Q: What does r²SCAN+D4 give for LuSbI6 (space group C2)?
A: The m_e* is 1.15 m₀.

Q: What does HSE06 give for BaMoSbO6 (11-20) (space group P312) (slab thickness = 10.8 Å) (remark: doubtful: it includes the strain energy of another functional's geometry)?
A: The surface formation energy is 0.4 J m-2.

Task: estimate the MS0 result for La8Ir3RhAu3 (space group R-3m).
Answer: near-Fermi-level density of states (DOS, window half-width ≈ 0.4 eV) 0.571 states/eV per atom

Q: What does PBEsol give for Ga4Ta3NbO16 (space group C2)?
A: The V/N is 11 A^3/atom.

Q: What does PBEsol give for substitutional vanadium on the Ti site in TiNb2Ga4 (space group I4/mmm) (substituted fraction x = 1/4)?
A: The substitution energy is 1.5 eV.

Q: What does LDA give for Ta2Ni5 (110) (space group Ibam) (slab thickness = 11.0 Å)?
A: The vacuum work function is 4.7 eV.

Q: What does HSE06 give for LuAuAl (space group P31m)?
A: The near-Fermi-level density of states (DOS, window half-width ≈ 0.4 eV) is 0.395 states/eV per atom.

Task: estimate the LDA result for substitutional Ga on the Mg site (GaMg) in CaMgTi2O6 (space group R3) (substituted fraction x = 1/4) (remark: doubtful: it includes the strain energy of another functional's geometry).
Answer: substitution energy 3.2 eV

Q: What does PBEsol give for Al substituting for Hg in MgCdHgTe3 (space group Cm) (1 in 6) (remark: doubtful)?
A: The substitution energy is 0.1 eV.

Task: estimate the rVV10 result for substitutional B on the Sn site (BSn) in 4H-tin(IV) sulfide (substituted fraction x = 1/8).
Answer: substitution energy 2.3 eV

Q: What does r2SCAN give for a neutral F interstitial in Sr5Pb3F (space group Fmmm) (36-atom cell)?
A: The near-Fermi-level density of states (DOS, window half-width ≈ 0.4 eV) is 0.580 states/eV per atom.

Task: estimate the r²SCAN+D3(BJ) result for a sheet of AcFBrI (space group R3m) (1 layer).
Answer: ΔE_f -3.1 eV/atom

Q: What does r2SCAN give for B5PAs2Sb2 (space group Imm2)?
A: The theoretical direct gap E_g,dir is 0.503 eV.

Task: estimate the LDA result for Sr2SnO4 (space group Cmce).
Answer: theoretical largest spacing between adjacent energy levels near the Fermi level 2.968 eV and theoretical ε(lowest unoccupied) − ε(highest occupied) 2.968 eV
As measured, it has an optical gap of 4.6 eV (roughly, at an unstated temperature, by optical absorption).

Task: estimate the PBEsol result for TaWMoSi6 (space group I4mm).
Answer: near-Fermi-level density of states (DOS, window half-width ≈ 0.2 eV) 0.199 states/eV per atom, G_VRH 177.4 GPa, modulus of elasticity (Hill average) 417.1 GPa, C11 365.0 GPa, C12 147.7 GPa and C13 101.3 GPa

Q: What does r²SCAN+D3(BJ) give for a neutral vacant Se site (Va_Se) (site 6 of 7) in VPt3SSe7 (space group Pm) (supercell of 24 atoms)?
A: The near-Fermi-level density of states (DOS, window half-width ≈ 0.4 eV) is 0.251 states/eV per atom, the spin polarization near E_F is 30.42 %, the net spin magnetic moment per cell is 2.574 μ_B and the maximum spin magnetic moment on a single atom is 1.448 μ_B.